Relaxed structures from a DFT study of Br on O's site in Nb2O5 (C2/c)

They can include metastable forms and reference structures, such as a clean host or a free molecule. Learned potentials proposed many of the starting structures, and made any amorphous part.

A periodic cell (BrNb20O49, charge +7), relaxed in r2SCAN with forces of up to 0.32 eV/Å left:
70
Lattice="6.3972 -7.3394 0.0298 -7.8231 -2.4465 5.3619 -4.9713 -7.3394 -5.4214" pbc="T T T"
O -5.143 -6.892 -4.296
Nb -3.38 -11.057 -4.13
Nb -0.806 -13.546 -4.019
Br -3.765 -7.401 -3.51
O -1.697 -15.076 -3.368
O -1.724 -10.114 -3.413
O -4.151 -9.004 -2.975
O 2.18 -12.063 -2.764
O -0.725 -12.531 -2.531
O -7.08 -10.063 -2.469
O -0.898 -7.636 -2.458
O -3.234 -11.765 -2.055
O 3.167 -9.464 -1.903
Nb -4.126 -13.439 -1.546
Nb -1.151 -5.91 -1.357
Nb -1.416 -10.97 -1.296
O 0.417 -10.326 -1.284
Nb -7.836 -8.562 -1.339
O -6 -7.867 -1.346
Nb 2.266 -6.214 -1.329
O -6.042 -12.843 -1.164
Nb 2.148 -11.091 -1.083
O 0.56 -5.256 -1.134
Nb -4.485 -8.936 -0.838
O -2.465 -14.274 -0.74
O -8.839 -11.849 -0.669
O -2.522 -9.426 -0.704
O 4.02 -6.99 -0.682
O -2.338 -4.535 -0.629
O -4.9 -14.972 -0.328
O -5.194 -10.44 -0.181
O 1.483 -7.691 -0.228
O -4.924 -5.331 -0.214
O 1.456 -2.688 -0.194
O -1.528 -7.044 0.133
O -7.728 -14.377 0.182
O -1.534 -11.951 0.204
O -7.915 -9.527 0.232
O -1.323 -2.132 0.277
O -10.442 -10.11 0.676
O -4.061 -7.853 0.708
O 2.544 -5.299 0.694
O -3.891 -2.859 0.709
Nb -5.914 -13.974 0.8
O -4.162 -12.74 0.785
O -0.322 -9.391 1.326
Nb 1.436 -8.659 1.338
Nb -2.008 -8.489 1.301
O -6.802 -6.949 1.292
Nb -8.617 -6.238 1.33
O -6.684 -12.016 1.439
Nb -8.366 -11.083 1.387
Nb -5.096 -6.219 1.409
Nb -2.015 -3.67 1.383
O -0.228 -4.32 1.546
Nb -4.808 -11.052 1.723
O -3.169 -10.127 1.986
O -3.111 -5.247 2.02
O -9.439 -7.709 2.171
O 0.73 -7.017 2.34
O -5.868 -9.533 2.421
O -5.699 -4.626 2.409
O -8.551 -5.145 2.823
O -2.103 -7.609 2.883
O -4.63 -7.02 3.348
O -4.633 -2.08 3.356
Nb -2.912 -5.975 3.834
Nb -5.647 -3.636 3.944
O -0.995 -10.213 4.018
Nb -2.7 -11.02 4.083

A periodic cell (BrNb20O49, charge +6, atomic moments summing to 0.9 μB), relaxed in r2SCAN with forces of up to 0.34 eV/Å left:
70
Lattice="6.3972 -7.3394 0.0298 -7.8231 -2.4465 5.3619 -4.9713 -7.3394 -5.4214" pbc="T T T"
O 1.172 -13.714 -4.296
Nb -3.426 -11.06 -4.099
Nb -0.834 -13.518 -4.025
Br -3.994 -7.626 -3.623
O -1.674 -15.087 -3.377
O -1.677 -10.143 -3.421
O -4.07 -9.355 -2.87
O 2.256 -11.923 -2.759
O -0.733 -12.511 -2.512
O -7.071 -10.106 -2.459
O -0.832 -7.643 -2.45
O -3.228 -11.784 -2.035
O 3.177 -9.435 -1.868
Nb -4.104 -13.45 -1.528
O -5.953 -7.907 -1.44
Nb -1.17 -5.936 -1.377
Nb -1.383 -10.981 -1.295
Nb -7.816 -8.571 -1.348
Nb 2.258 -6.2 -1.346
O 0.42 -10.292 -1.241
O 0.535 -5.267 -1.17
O -6.039 -12.873 -1.14
Nb 2.158 -11.086 -1.079
Nb -4.458 -8.979 -0.858
O -2.425 -14.275 -0.745
O -8.843 -11.806 -0.692
O -2.496 -9.442 -0.674
O 4.007 -6.976 -0.695
O -2.345 -4.532 -0.626
O -4.856 -14.991 -0.376
O -5.195 -10.448 -0.161
O 1.478 -7.684 -0.233
O -4.945 -5.322 -0.222
O 1.463 -2.665 -0.153
O -1.53 -7.058 0.13
O -7.836 -14.266 0.16
O -1.52 -11.949 0.218
O -7.917 -9.523 0.223
O -1.305 -2.094 0.307
O -10.447 -10.104 0.712
O -4.054 -7.84 0.694
O 2.513 -5.286 0.677
O -3.876 -2.837 0.724
Nb -5.953 -14.084 0.761
O -4.159 -12.781 0.785
Nb 1.443 -8.642 1.334
Nb -2.019 -8.499 1.305
O -6.792 -6.947 1.281
Nb -8.608 -6.23 1.339
O -6.68 -12.038 1.434
Nb -8.374 -11.105 1.394
O -0.319 -9.377 1.373
Nb -5.078 -6.225 1.393
Nb -2.023 -3.674 1.368
O -0.258 -4.394 1.488
Nb -4.814 -11.11 1.728
O -3.176 -10.14 1.983
O -3.135 -5.239 1.993
O -9.417 -7.705 2.166
O 0.759 -7.001 2.338
O -5.84 -9.543 2.417
O -5.704 -4.631 2.438
O -8.55 -5.133 2.836
O -2.119 -7.591 2.877
O -4.635 -7.007 3.343
O -4.616 -2.068 3.355
Nb -2.917 -5.952 3.832
Nb -5.632 -3.621 3.958
Nb -2.705 -10.998 4.092
O -0.998 -10.199 4.093

A periodic cell (BrNb48O119, charge +1), relaxed in r2SCAN with forces of up to 0.12 eV/Å left:
168
Lattice="-12.7944 0 -0.0595 -3.5454 7.3394 -10.813 -3.5454 -7.3394 -10.813" pbc="T T T"
O -17.384 -0.306 -20.995
Br -7.46 -0.092 -20.275
O -10.329 -0.306 -19.612
O -12.812 0.291 -19.14
O -15.613 -0.26 -18.758
O -11.756 -2.076 -18.263
O -18.081 0.368 -18.229
Nb -9.945 -1.168 -17.578
Nb -12.765 1.278 -17.61
O -14.536 2.014 -17.567
Nb -6.339 -1.154 -17.506
Nb -16.302 1.238 -17.53
O -8.154 -0.485 -17.443
O -17.365 2.798 -16.975
O -17.341 -2.078 -16.905
O -10.97 0.38 -16.93
O -13.498 -0.27 -16.452
O -7.076 -2.72 -16.367
O -7.096 2.155 -16.421
O -9.963 -2.173 -16.059
O -16.293 0.286 -15.99
O -9.95 2.759 -16.044
O -12.472 -2.791 -15.554
O -12.466 2.104 -15.556
O -6.04 -0.364 -15.497
O -8.892 -4.432 -14.878
Nb -10.676 -3.699 -14.878
Nb -7.103 -3.722 -14.858
O -15.264 -2.001 -14.874
Nb -17.05 -1.287 -14.868
Nb -13.49 -1.243 -14.918
O -8.882 0.468 -14.865
Nb -10.658 1.22 -14.896
Nb -7.096 1.186 -14.875
O -15.276 2.909 -14.915
Nb -17.067 3.617 -14.936
Nb -13.493 3.643 -14.915
O -5.289 -2.824 -14.166
O -11.686 -0.341 -14.239
O -5.293 2.077 -14.206
O -11.695 4.55 -14.239
O -14.221 -4.578 -13.754
O -14.207 0.301 -13.751
O -7.815 -2.161 -13.707
O -7.82 2.724 -13.728
O -14.202 5.167 -13.731
O -17.076 -5.187 -13.368
O -10.663 -2.692 -13.355
O -10.666 2.183 -13.352
O -17.094 4.621 -13.429
O -17.053 -0.287 -13.342
O -13.178 -2.05 -12.86
O -13.186 2.827 -12.863
O -6.827 5.262 -12.887
O -6.806 -4.541 -12.818
O -6.774 0.367 -12.837
Nb -7.862 -6.102 -12.264
Nb -11.399 -6.06 -12.181
O -9.631 -5.323 -12.222
Nb -14.192 -3.574 -12.233
Nb -4.988 -3.638 -12.15
O -16.007 -2.907 -12.199
Nb -7.791 -1.162 -12.188
Nb -11.354 -1.097 -12.247
O -9.579 -0.404 -12.202
Nb -14.212 1.291 -12.219
Nb -4.976 1.279 -12.161
O -15.995 2.025 -12.216
Nb -11.394 3.731 -12.184
Nb -7.825 3.716 -12.196
O -9.603 4.449 -12.202
Nb -14.223 6.175 -12.214
Nb -5.036 6.181 -12.227
O -12.4 0.392 -11.558
O -12.414 -4.497 -11.536
O -6.016 -2.099 -11.499
O -6.046 2.782 -11.519
O -12.41 5.266 -11.529
O -14.913 -5.161 -11.076
O -14.927 -0.26 -11.059
O -8.566 -2.667 -11.017
O -8.557 2.18 -11.027
O -14.947 4.689 -10.984
O -8.559 7.077 -11.037
O -5.05 5.07 -10.771
O -11.354 -7.045 -10.651
O -11.341 -2.088 -10.675
O -11.375 2.742 -10.654
O -4.964 -4.657 -10.61
O -4.974 0.293 -10.62
O -7.629 -5.197 -10.166
O -13.897 -2.786 -10.166
O -13.894 2.108 -10.168
O -7.523 4.542 -10.154
O -7.495 -0.338 -10.134
Nb -14.622 -5.975 -9.494
Nb -6.002 -5.974 -9.485
O -10.313 -4.406 -9.491
Nb -12.033 -3.552 -9.547
O -3.916 -1.977 -9.459
Nb -14.933 -1.229 -9.518
Nb -5.695 -1.23 -9.461
O -10.312 0.468 -9.496
Nb -12.097 1.208 -9.488
Nb -8.533 1.204 -9.492
O -3.913 2.923 -9.459
Nb -14.919 3.637 -9.489
Nb -5.707 3.63 -9.488
O -10.31 5.347 -9.488
Nb -12.087 6.081 -9.482
Nb -8.533 6.083 -9.5
Nb -8.594 -3.555 -9.433
O -12.996 -5.194 -8.812
O -6.726 -2.787 -8.813
O -13.127 -0.337 -8.845
O -6.725 2.104 -8.811
O -13.097 4.542 -8.828
O -2.869 -4.654 -8.312
O -9.281 -2.085 -8.308
O -2.855 0.295 -8.301
O -9.244 2.741 -8.327
O -2.776 5.072 -8.149
O -12.057 -2.667 -7.962
O -12.064 2.177 -7.951
O -5.675 4.687 -7.995
O -5.711 -5.16 -7.902
O -5.698 -0.263 -7.919
O -14.611 -2.098 -7.48
O -14.576 2.781 -7.461
O -8.212 -4.496 -7.444
O -8.224 0.394 -7.426
Nb -2.839 -3.64 -6.77
O -4.617 -2.906 -6.776
Nb -12.834 -1.16 -6.793
O -11.045 -0.404 -6.781
Nb -6.412 1.29 -6.76
Nb -2.852 1.28 -6.758
O -4.628 2.025 -6.763
Nb -12.798 3.717 -6.784
Nb -9.229 3.731 -6.795
O -11.019 4.449 -6.777
Nb -6.429 -3.57 -6.75
Nb -9.271 -1.097 -6.735
O -7.446 -2.048 -6.119
O -13.849 0.367 -6.141
O -7.437 2.825 -6.116
O -9.96 -2.69 -5.626
O -3.574 -0.288 -5.639
O -9.955 2.184 -5.627
O -12.811 -2.161 -5.275
O -12.803 2.725 -5.251
O -6.416 0.301 -5.229
O -2.541 -2.825 -4.753
O -8.939 -0.341 -4.743
O -2.537 2.076 -4.714
O -5.361 -2.001 -4.101
Nb -3.574 -1.287 -4.114
Nb -7.132 -1.244 -4.061
O -11.742 0.47 -4.115
Nb -13.53 1.186 -4.103
Nb -9.965 1.216 -4.086
O -1.79 -0.365 -3.426
O -8.159 2.103 -3.423
O -4.333 0.285 -2.991
O -7.129 -0.267 -2.528
O -9.655 0.382 -2.051
O -12.47 -0.484 -1.539
O -2.545 0.365 -0.752

A periodic cell (BrNb48O119, charge +3), relaxed in r2SCAN:
168
Lattice="-12.7944 0 -0.0595 -3.5454 7.3394 -10.813 -3.5454 -7.3394 -10.813" pbc="T T T"
O -17.335 -0.289 -20.932
Br -7.299 -0.25 -20.643
O -10.257 -0.341 -19.677
O -12.771 0.295 -19.158
O -15.577 -0.254 -18.704
O -11.724 -2.064 -18.274
O -18.076 0.383 -18.261
O -8.104 -0.439 -17.767
Nb -9.924 -1.175 -17.623
Nb -12.742 1.269 -17.623
Nb -6.318 -1.149 -17.503
Nb -16.269 1.257 -17.496
O -14.514 2.022 -17.536
O -10.949 0.38 -16.951
O -17.318 -2.079 -16.901
O -17.349 2.808 -16.946
O -13.478 -0.272 -16.46
O -7.097 -2.673 -16.373
O -7.074 2.157 -16.412
O -9.911 -2.152 -16.094
O -9.935 2.746 -16.065
O -16.284 0.288 -15.972
O -12.444 -2.781 -15.567
O -12.458 2.115 -15.561
O -6.032 -0.355 -15.509
O -8.882 -4.424 -14.892
Nb -10.672 -3.697 -14.886
Nb -7.1 -3.712 -14.875
O -15.251 -2.006 -14.872
Nb -17.033 -1.299 -14.866
Nb -13.479 -1.243 -14.925
O -8.861 0.452 -14.928
Nb -10.625 1.215 -14.932
Nb -7.071 1.186 -14.868
O -15.285 2.93 -14.893
Nb -17.053 3.647 -14.927
Nb -13.478 3.631 -14.905
O -11.672 -0.334 -14.259
O -5.28 -2.829 -14.169
O -5.294 2.13 -14.187
O -11.727 4.56 -14.227
O -14.197 0.304 -13.764
O -14.213 -4.574 -13.735
O -7.805 -2.161 -13.711
O -7.86 2.696 -13.722
O -14.243 5.216 -13.683
O -17.085 -5.191 -13.384
O -10.647 -2.679 -13.374
O -10.661 2.18 -13.369
O -16.98 4.734 -13.428
O -17.049 -0.283 -13.348
O -13.163 -2.05 -12.862
O -13.199 2.836 -12.862
O -6.908 5.216 -12.898
O -6.805 -4.542 -12.831
O -6.765 0.36 -12.842
Nb -7.867 -6.092 -12.292
Nb -11.332 -1.066 -12.284
Nb -5.271 6.055 -12.315
Nb -11.391 -6.054 -12.161
O -9.621 -5.315 -12.23
Nb -14.174 -3.569 -12.215
Nb -4.969 -3.647 -12.158
O -15.996 -2.912 -12.195
Nb -7.773 -1.179 -12.188
O -9.558 -0.396 -12.222
Nb -14.219 1.272 -12.222
Nb -4.967 1.266 -12.16
O -15.994 2.025 -12.216
Nb -11.393 3.685 -12.211
O -9.628 4.453 -12.204
Nb -7.909 3.591 -12.138
Nb -14.121 6.134 -12.134
O -12.389 0.402 -11.569
O -12.387 -4.482 -11.521
O -6.002 -2.115 -11.494
O -6.061 2.764 -11.522
O -12.432 5.284 -11.54
O -14.919 -0.271 -11.069
O -8.538 7.08 -11.057
O -14.873 -5.152 -11.03
O -8.553 -2.672 -11.016
O -8.602 2.122 -11.016
O -14.958 4.686 -10.958
O -5.134 5.065 -10.785
O -11.296 -2.049 -10.685
O -11.377 2.745 -10.657
O -11.333 -7.048 -10.64
O -4.905 -4.707 -10.639
O -4.966 0.288 -10.612
O -7.608 -5.196 -10.166
O -13.872 -2.779 -10.154
O -13.891 2.097 -10.169
O -7.549 4.504 -10.155
O -7.494 -0.354 -10.12
Nb -11.978 -3.476 -9.573
Nb -6.002 -5.981 -9.546
O -10.291 -4.405 -9.494
O -3.904 -1.996 -9.456
Nb -14.935 -1.232 -9.517
Nb -5.678 -1.231 -9.458
O -10.324 0.443 -9.477
Nb -12.109 1.204 -9.487
O -3.911 2.925 -9.469
Nb -14.915 3.614 -9.47
Nb -5.726 3.588 -9.485
O -10.292 5.349 -9.489
Nb -8.518 6.081 -9.524
Nb -14.502 -5.91 -9.427
Nb -8.585 -3.539 -9.419
Nb -8.551 1.142 -9.441
Nb -12.062 6.099 -9.426
O -12.91 -5.153 -8.782
O -6.712 -2.793 -8.815
O -13.125 -0.339 -8.843
O -6.733 2.07 -8.809
O -13.071 4.545 -8.823
O -2.885 -4.708 -8.295
O -9.28 -2.083 -8.299
O -2.841 0.303 -8.316
O -9.237 2.728 -8.319
O -2.75 5.112 -8.169
O -5.7 -5.177 -7.957
O -12.025 -2.643 -7.96
O -12.062 2.177 -7.955
O -5.675 4.641 -7.999
O -5.693 -0.275 -7.908
O -8.197 -4.5 -7.453
O -14.601 -2.117 -7.49
O -14.574 2.804 -7.464
O -8.226 0.386 -7.417
Nb -6.422 -3.574 -6.772
Nb -2.832 -3.649 -6.765
O -4.601 -2.918 -6.786
Nb -12.831 -1.155 -6.801
Nb -6.402 1.281 -6.756
Nb -2.848 1.296 -6.774
O -4.626 2.029 -6.779
Nb -12.772 3.722 -6.782
Nb -9.205 3.734 -6.799
O -10.997 4.452 -6.774
Nb -9.28 -1.108 -6.71
O -11.044 -0.393 -6.749
O -7.445 -2.067 -6.12
O -13.856 0.369 -6.149
O -7.431 2.825 -6.119
O -3.605 -0.29 -5.696
O -9.973 -2.684 -5.604
O -9.958 2.189 -5.61
O -12.818 -2.156 -5.281
O -12.783 2.708 -5.26
O -6.418 0.303 -5.219
O -2.544 -2.811 -4.75
O -8.939 -0.337 -4.731
O -2.543 2.089 -4.74
Nb -3.615 -1.274 -4.177
O -5.382 -2.01 -4.133
Nb -7.147 -1.233 -4.058
Nb -13.529 1.187 -4.121
Nb -9.968 1.231 -4.067
O -11.752 0.452 -4.003
O -1.8 -0.367 -3.446
O -8.157 2.108 -3.416
O -4.326 0.274 -3.012
O -7.142 -0.265 -2.52
O -9.675 0.392 -2.004
O -12.603 -0.353 -0.866
O -2.538 0.357 -0.771

A periodic cell (BrNb48O119, charge +2, atomic moments summing to 0.8 μB), relaxed in r2SCAN with forces of up to 0.10 eV/Å left:
168
Lattice="-12.7944 0 -0.0595 -3.5454 7.3394 -10.813 -3.5454 -7.3394 -10.813" pbc="T T T"
O -17.38 -0.306 -20.965
Br -7.435 -0.167 -20.34
O -10.31 -0.317 -19.635
O -12.801 0.288 -19.145
O -15.607 -0.261 -18.739
O -11.743 -2.073 -18.263
O -18.085 0.365 -18.242
Nb -9.952 -1.177 -17.598
O -8.128 -0.456 -17.621
Nb -12.759 1.272 -17.614
O -14.531 2.016 -17.556
Nb -6.314 -1.165 -17.491
Nb -16.289 1.239 -17.517
O -17.362 2.792 -16.969
O -17.331 -2.089 -16.898
O -10.965 0.377 -16.94
O -13.495 -0.27 -16.453
O -7.097 -2.7 -16.362
O -7.091 2.15 -16.415
O -9.936 -2.16 -16.072
O -9.949 2.752 -16.051
O -16.295 0.28 -15.981
O -12.458 -2.785 -15.558
O -12.464 2.104 -15.559
O -6.042 -0.368 -15.499
O -8.892 -4.429 -14.878
Nb -10.679 -3.702 -14.877
Nb -7.105 -3.721 -14.858
O -15.26 -2.007 -14.867
Nb -17.044 -1.296 -14.858
Nb -13.489 -1.244 -14.917
O -8.877 0.454 -14.905
Nb -10.65 1.219 -14.905
Nb -7.093 1.183 -14.868
O -15.278 2.914 -14.905
Nb -17.065 3.62 -14.931
Nb -13.488 3.634 -14.909
O -5.289 -2.829 -14.16
O -11.684 -0.339 -14.245
O -5.295 2.089 -14.196
O -11.715 4.556 -14.228
O -14.206 0.298 -13.751
O -14.221 -4.581 -13.741
O -7.813 -2.166 -13.701
O -7.84 2.708 -13.723
O -14.232 5.187 -13.71
O -17.082 -5.188 -13.367
O -10.657 -2.687 -13.361
O -10.668 2.184 -13.358
O -17.06 4.649 -13.427
O -17.051 -0.291 -13.337
O -13.173 -2.055 -12.858
O -13.193 2.829 -12.859
O -6.841 5.244 -12.889
O -6.807 -4.547 -12.816
O -6.773 0.36 -12.836
Nb -7.871 -6.101 -12.271
Nb -11.349 -1.087 -12.259
Nb -11.399 -6.061 -12.168
O -9.63 -5.321 -12.22
Nb -14.189 -3.575 -12.222
O -16.007 -2.913 -12.191
Nb -7.789 -1.17 -12.182
O -9.574 -0.401 -12.209
Nb -14.218 1.283 -12.217
Nb -4.976 1.271 -12.156
O -15.997 2.022 -12.212
Nb -11.398 3.718 -12.185
Nb -7.846 3.689 -12.184
O -9.613 4.448 -12.199
Nb -5.095 6.147 -12.238
Nb -14.196 6.164 -12.183
Nb -4.985 -3.645 -12.147
O -12.399 0.392 -11.558
O -12.41 -4.497 -11.526
O -6.013 -2.112 -11.49
O -6.052 2.774 -11.517
O -12.426 5.269 -11.523
O -14.906 -5.164 -11.054
O -14.928 -0.268 -11.059
O -8.566 -2.669 -11.01
O -8.567 2.166 -11.02
O -14.952 4.68 -10.967
O -8.558 7.075 -11.044
O -5.079 5.061 -10.771
O -11.326 -2.076 -10.678
O -11.378 2.739 -10.652
O -11.353 -7.05 -10.643
O -4.943 -4.688 -10.615
O -4.974 0.288 -10.612
O -7.636 -5.195 -10.161
O -13.893 -2.789 -10.158
O -13.895 2.096 -10.166
O -7.532 4.529 -10.152
O -7.497 -0.348 -10.126
Nb -12.016 -3.523 -9.557
Nb -14.574 -5.952 -9.465
Nb -6.024 -5.966 -9.502
O -10.31 -4.41 -9.489
O -3.916 -1.99 -9.455
Nb -14.938 -1.235 -9.515
Nb -5.692 -1.235 -9.456
O -10.319 0.455 -9.488
Nb -12.101 1.197 -9.487
Nb -8.542 1.185 -9.481
O -3.917 2.916 -9.458
Nb -14.919 3.619 -9.48
Nb -5.718 3.602 -9.483
O -10.309 5.343 -9.485
Nb -12.085 6.079 -9.461
Nb -8.534 6.079 -9.51
Nb -8.602 -3.545 -9.42
O -12.968 -5.183 -8.802
O -6.723 -2.796 -8.808
O -13.13 -0.344 -8.842
O -6.732 2.084 -8.804
O -13.091 4.536 -8.821
O -2.886 -4.689 -8.302
O -9.286 -2.085 -8.296
O -2.854 0.291 -8.299
O -9.244 2.735 -8.32
O -2.767 5.081 -8.15
O -12.047 -2.661 -7.96
O -5.677 4.667 -7.998
O -5.705 -5.173 -7.915
O -5.7 -0.273 -7.91
O -12.067 2.169 -7.949
O -14.61 -2.115 -7.482
O -14.579 2.785 -7.455
O -8.208 -4.502 -7.447
O -8.228 0.389 -7.417
Nb -2.838 -3.651 -6.767
Nb -6.429 -3.57 -6.755
O -4.612 -2.916 -6.776
Nb -12.836 -1.163 -6.792
O -11.049 -0.403 -6.76
Nb -6.411 1.281 -6.754
Nb -2.854 1.278 -6.755
O -4.631 2.02 -6.763
Nb -12.787 3.705 -6.78
Nb -9.224 3.725 -6.791
O -11.012 4.447 -6.772
Nb -9.275 -1.097 -6.72
O -7.447 -2.056 -6.112
O -13.852 0.364 -6.136
O -7.435 2.825 -6.113
O -9.966 -2.689 -5.611
O -3.581 -0.293 -5.645
O -9.957 2.183 -5.615
O -12.814 -2.166 -5.276
O -6.419 0.298 -5.219
O -12.79 2.711 -5.247
O -2.541 -2.828 -4.752
O -8.94 -0.341 -4.73
O -2.539 2.082 -4.716
O -5.366 -2.008 -4.104
Nb -3.583 -1.291 -4.123
Nb -7.135 -1.243 -4.054
O -11.746 0.455 -4.053
Nb -13.53 1.183 -4.1
Nb -9.967 1.218 -4.073
O -1.79 -0.37 -3.422
O -8.161 2.104 -3.415
O -4.33 0.277 -2.992
O -7.131 -0.267 -2.52
O -9.657 0.38 -2.029
O -12.502 -0.448 -1.331
O -2.548 0.357 -0.744

A periodic cell (BrNb48O119, charge +5), relaxed in r2SCAN:
168
Lattice="-12.7944 0 -0.0595 -3.5454 7.3394 -10.813 -3.5454 -7.3394 -10.813" pbc="T T T"
O -17.479 -0.337 -20.95
O -10.214 -0.374 -19.616
O -12.734 0.303 -19.185
O -15.652 -0.218 -18.757
O -11.738 -2.059 -18.275
O -18.136 0.374 -18.23
Nb -9.906 -1.225 -17.57
O -8.137 -0.439 -17.637
Nb -12.655 1.253 -17.636
Nb -6.405 -1.276 -17.52
Nb -16.126 1.305 -17.488
O -14.429 2.078 -17.544
O -10.939 0.366 -16.952
O -17.31 2.777 -16.998
O -17.355 -2.062 -16.947
O -13.504 -0.265 -16.51
O -7.139 -2.742 -16.415
O -7.06 2.162 -16.446
O -9.915 2.745 -16.082
O -9.917 -2.157 -16.016
O -16.224 0.323 -15.961
O -12.46 -2.769 -15.556
O -12.423 2.094 -15.576
O -6.034 -0.352 -15.536
Nb -13.507 -1.21 -14.959
O -15.261 2.895 -14.958
Nb -17.036 3.593 -14.972
O -8.926 -4.46 -14.884
Nb -7.176 -3.765 -14.872
Nb -10.723 -3.688 -14.864
O -15.267 -1.999 -14.901
Nb -17.021 -1.201 -14.942
O -8.85 0.452 -14.912
Nb -10.608 1.236 -14.924
Nb -7.069 1.189 -14.901
Nb -13.454 3.62 -14.94
O -11.671 -0.335 -14.266
O -5.305 -2.784 -14.218
O -5.271 2.083 -14.223
O -11.691 4.548 -14.244
O -14.191 0.309 -13.779
O -14.211 5.169 -13.774
O -14.237 -4.612 -13.679
O -7.798 -2.17 -13.708
O -7.811 2.716 -13.734
O -17.125 -5.08 -13.516
O -17.057 -0.315 -13.352
O -10.631 2.183 -13.364
O -16.996 4.561 -13.389
O -10.669 -2.694 -13.335
O -13.184 -2.039 -12.894
O -13.174 2.828 -12.878
O -6.797 -4.528 -12.825
O -6.764 0.366 -12.844
O -6.808 5.232 -12.836
Nb -5.012 -3.432 -12.379
Nb -11.329 -1.029 -12.317
Nb -11.406 -6.098 -12.184
Nb -7.862 -6.083 -12.248
O -9.611 -5.356 -12.228
Nb -14.119 -3.529 -12.218
O -16.006 -2.963 -12.16
Nb -7.807 -1.146 -12.2
O -9.571 -0.35 -12.228
Nb -14.212 1.288 -12.232
Nb -4.978 1.279 -12.159
O -15.992 2.003 -12.238
Nb -7.857 3.636 -12.166
Nb -11.374 3.698 -12.201
O -9.595 4.454 -12.185
Nb -5.065 5.938 -12.222
Nb -14.146 6.084 -12.22
O -12.391 0.402 -11.577
O -12.462 -4.53 -11.502
O -5.999 -2.07 -11.498
O -6.003 2.81 -11.508
O -12.396 5.277 -11.507
Br -3.748 -6.064 -11.177
O -14.908 -0.289 -11.087
O -14.917 4.592 -11.063
O -14.955 -5.267 -10.965
O -8.538 -2.657 -11.029
O -8.542 2.153 -11.016
O -8.371 7.084 -11.008
O -4.858 -4.649 -10.653
O -11.325 -2.036 -10.706
O -11.368 2.735 -10.664
O -11.388 -7.055 -10.634
O -4.966 0.303 -10.613
O -4.98 5.155 -10.596
O -13.904 -2.833 -10.168
O -13.895 2.087 -10.181
O -7.588 -5.173 -10.138
O -7.494 -0.348 -10.129
O -7.492 4.514 -10.126
Nb -11.979 -3.452 -9.609
Nb -6.084 -6.032 -9.466
O -10.292 -4.385 -9.524
O -3.911 -1.98 -9.461
Nb -14.94 -1.228 -9.528
O -10.315 0.459 -9.487
Nb -12.104 1.194 -9.492
Nb -8.539 1.17 -9.457
O -3.901 2.898 -9.452
Nb -14.915 3.622 -9.519
O -10.293 5.353 -9.493
Nb -8.503 6.032 -9.486
Nb -12.068 6.064 -9.471
Nb -8.602 -3.476 -9.404
Nb -5.678 -1.197 -9.434
Nb -5.696 3.586 -9.439
Nb -14.434 -6.115 -9.134
O -13.124 -0.357 -8.858
O -13.105 4.555 -8.851
O -12.892 -5.19 -8.774
O -6.698 -2.786 -8.822
O -6.723 2.072 -8.797
O -2.881 -4.724 -8.354
O -9.275 -2.054 -8.302
O -2.848 0.29 -8.32
O -9.241 2.739 -8.319
O -2.825 5.212 -8.314
O -5.631 -5.179 -7.951
O -12.037 -2.665 -7.972
O -12.086 2.183 -7.968
O -5.685 -0.266 -7.881
O -5.679 4.589 -7.908
O -8.157 -4.499 -7.479
O -14.594 -2.132 -7.497
O -14.613 2.832 -7.478
O -8.221 0.396 -7.412
Nb -2.841 -3.66 -6.805
Nb -6.406 -3.555 -6.779
O -4.582 -2.902 -6.807
Nb -12.837 -1.177 -6.808
O -11.047 -0.401 -6.766
Nb -2.858 1.298 -6.79
O -4.634 2.021 -6.767
Nb -12.791 3.715 -6.799
Nb -9.234 3.726 -6.791
O -11.015 4.464 -6.802
Nb -9.28 -1.074 -6.686
Nb -6.419 1.293 -6.731
O -13.855 0.372 -6.165
O -7.415 -2.058 -6.112
O -7.444 2.835 -6.099
O -9.934 -2.703 -5.64
O -3.567 -0.283 -5.644
O -9.966 2.205 -5.595
O -12.811 -2.154 -5.273
O -12.802 2.711 -5.292
O -6.416 0.305 -5.198
O -2.515 -2.836 -4.775
O -8.936 -0.337 -4.731
O -2.573 2.092 -4.739
Nb -13.547 1.154 -4.162
O -5.329 -1.989 -4.083
Nb -7.096 -1.253 -4.056
Nb -3.529 -1.282 -4.135
O -11.755 0.469 -4.059
Nb -9.979 1.216 -4.064
O -1.765 -0.383 -3.409
O -8.178 2.109 -3.386
O -4.269 0.271 -2.942
O -7.126 -0.278 -2.506
O -9.656 0.361 -2.024
O -12.454 -0.54 -1.365
O -2.26 0.38 -0.649
